{"compound": "Ca3P2", "space_group": "P-3m1", "system": "+2% uniaxial strain along [11-20], other dimensions held", "method": "PBE0", "theoretical minimum direct band gap [eV]": 2.934}
{"compound": "rock-salt PbTe", "space_group": "Fm-3m", "system": "+2.4% uniaxial strain along [001]", "method": "GW (G0W0@PBE)", "theoretical minimum direct band gap [eV]": 1.058, "observed": "unstrained PbTe (rocksalt, Fm-3m): smallest direct gap 0.32 eV (300 K, direct)"}
{"compound": "zinc-blende BeSe", "system": "+1.5% shear strain between [110] and [001]", "method": "r²SCANh", "theoretical minimum direct band gap [eV]": 5.641, "observed": "unstrained BeSe (zincblende, F-43m): smallest direct gap 5.5 eV (direct gap at zone centre)"}
{"compound": "Cs2Pb2Cl3Br3", "space_group": "Pmmm", "method": "HSE03", "theoretical minimum direct band gap [eV]": 2.072, "observed": "CsPbBr1.5Cl1.5 (alloy, Pnma): band gap 2.72 eV"}
{"compound": "zinc-blende AlP", "space_group": "F-43m", "system": "+0.8% uniaxial strain along [110]", "method": "DFT (LDA)", "theoretical minimum direct band gap [eV]": 3.005, "observed": "unstrained AlP (zincblende, F-43m): smallest direct gap 3.62 eV (298 K)"}
{"compound": "Sc2AlN3", "space_group": "C2/m", "method": "WC", "theoretical minimum direct band gap [eV]": 1.199}
{"compound": "HfZrO4", "space_group": "Cmmm", "system": "+2.25% shear strain between [100] and [010]", "method": "mBJ", "theoretical minimum direct band gap [eV]": 4.640}
{"compound": "SnZrO3", "space_group": "R3m", "system": "-0.5% biaxial strain in the (0001) plane", "method": "DFT-HSE06", "theoretical minimum direct band gap [eV]": 3.693}
{"compound": "In3AlP4", "space_group": "Cm", "method": "HSE06@PBE", "theoretical minimum direct band gap [eV]": 1.809, "observed": "In3AlP4 (alloy, P63mc): band gap 2.05 eV (nanostructure, 300 K, cathodoluminescence)"}
{"compound": "InGaAl2O6", "space_group": "Cm", "system": "-3% uniaxial strain along [100]", "method": "HSE06@PBE", "theoretical minimum direct band gap [eV]": 4.575}
{"compound": "SrHfO3", "space_group": "Imma", "system": "-0.5% uniaxial strain along [100]", "method": "DFT-PBEsol", "theoretical minimum direct band gap [eV]": 4.053, "observed": "SrHfO3 (Pnma): band gap 6.1 eV (film, spectroscopic ellipsometry)"}
{"compound": "BaTiO3", "space_group": "C2221", "system": "+1.5% uniaxial strain along [001], other dimensions held", "method": "PBEsol0", "theoretical minimum direct band gap [eV]": 4.441, "observed": "unstrained BaTiO3 (tetragonal, P4mm): smallest direct gap 3.05 eV (single crystal, 298 K, from k^2 extrapolation, optical absorption edge)"}
{"compound": "KI", "space_group": "P63/mmc", "system": "at 1 GPa", "method": "DFT-r2SCAN", "theoretical minimum direct band gap [eV]": 4.542, "observed": "KI (Fm-3m) at ambient pressure: band gap 6.3 eV"}
{"compound": "Li8ZrO6", "space_group": "R-3", "system": "at 9 GPa", "method": "PBE0@PBE", "theoretical minimum direct band gap [eV]": 8.141}
{"compound": "zinc-blende CdSe", "space_group": "F-43m", "system": "-1% biaxial strain in the (001) plane", "method": "PBEsol0", "theoretical minimum direct band gap [eV]": 1.837, "observed": "unstrained CdSe (sphalerite, F-43m): band gap 1.7 eV (300 K, direct)"}
{"compound": "Mg4HfSiO8", "space_group": "C2/m", "system": "at 16 GPa", "method": "revPBE", "theoretical minimum direct band gap [eV]": 3.730}